With LDA, we obtain for CoFeNi in P3m1 (keeping the RuCoNi lattice) a net magnetization of 1.6 Bohr magnetons per atom. In experiments on unstrained Fe0.3333Co0.3333Ni0.3333 (alloy, Fm-3m), the saturation moment per atom is 1.7 μB (5 K, SQUID magnetometry).
With GGA-PBEsol, we obtain for Be<sub>2</sub>Hg<sub>2</sub>MgTe<sub>5</sub> in R3m (under an applied pressure of 1 GPa) an atomic volume of 29 Å3/atom.